Calculated properties

compound  symmetry  theory  volume [Å³ per atom]  observed
rhombohedral CuSbS$_{2}$  R3m  r²SCAN  21.8  CuSbS2 (Pnma): volume 20.70 Å³/atom (diffraction)